Simulation summary

r2SCAN+SOC run on AgCu6 [R-3] (remark: doubtful: it includes the strain energy of another functional's geometry) finished: formation energy = 0.1 eV/atom
DFT (r2SCAN) run on monoclinic Sr₂MnWO₆ [P2₁/c], neutral Sr vacancy, 40-atom cell (remark: not the ground state) finished: mean outward shift of the defect site's first shell of neighbours = 0.181 Å, largest shift of a host atom = 0.508 Å
WC run on orthorhombic CrWB₈ [Pmmm] (remark: doubtful: it includes the strain energy of another functional's geometry) finished: formation energy = -0.2 eV/atom
mBEEF run on ScIn2AlN4 [P2/m], neutral In vacancy (site 1 of 2), 32-atom cell (remark: doubtful: the moment doesn't fit the electron count, so bands are partly filled on this k-mesh) finished: net spin moment of the cell = 1.223 μB, largest spin moment on one atom = 0.179 μB
optPBE-vdW run on monoclinic ZnSn₄ [C2/c] finished: density of states within about 0.4 eV of the Fermi level = 0.478 states/eV per atom
DFT (PBEsol) run on Cr4AuGaC2 [P-6m2], neutral Cr vacancy (site 2 of 2), 32-atom cell finished: density of states within about 0.4 eV of the Fermi level = 0.875 states/eV per atom, spin polarisation near the Fermi level = 2.66 %, net spin moment of the cell = 1.063 μB, largest spin moment on one atom = 0.463 μB
DFT (PBEsol) run on Mo₂SSe₂Te, As incorporated on the Se sublattice (site 2 of 2) in a sheet, 1 in 12 finished: substitution energy = 1.7 eV
vdW-DF2 run on 1T-VTe2 [P-3m1], Sb substituting for V, 1 in 9 finished: density of states within about 0.4 eV of the Fermi level = 0.755 states/eV per atom, spin polarisation near the Fermi level = 50.28 %, net spin moment of the cell = 11.27 μB, largest spin moment on one atom = 1.599 μB
hybrid DFT (HSE06) run on tetragonal RhAl₃ [P4₂/mnm], neutral Rh vacancy, 32-atom cell, Rh-rich (remark: doubtful: it includes the strain energy of another functional's geometry) finished: formation energy = 3.5 eV
BEEF-vdW run on Ti3Al [P63/mmc], As substituting for Ti, 1 in 18 finished: substitution energy = -0.5 eV
r2SCAN+D3(BJ) run on Cu2SnBr6 [R-3], sheet, 1 layer finished: cleavage energy = 0.2 J/m2
MVS run on Fe3C [Pnma] finished: computed band gap = 0.0 eV [lab value: band gap = 0 eV (a metal, no gap)]
DFT (r2SCAN) run on monoclinic PdNi₇Ge₄ [Pm], Cu incorporated on the Ni sublattice (site 2 of 7), 1 in 14 finished: substitution energy = 0.6 eV
DFT (r2SCAN) run on tetragonal Rb₂Cu₂TiS₄ [P4₂/mcm] finished: lattice constant a = 5.591 Å, lattice constant c = 13.29 Å [lab value: a = 5.605, c = 13.154 Å (153 K, diffraction)]
DFT (PBEsol) run on orthorhombic Fe₂Pd₇ [Fmmm], (001) facet, 11.6 Å film finished: surface energy = 2.1 J/m2
rMS-RPBEl run on CsCl-type FeSi, (110) facet, 9.7 Å film finished: density of states within about 0.2 eV of the Fermi level = 0.345 states/eV per atom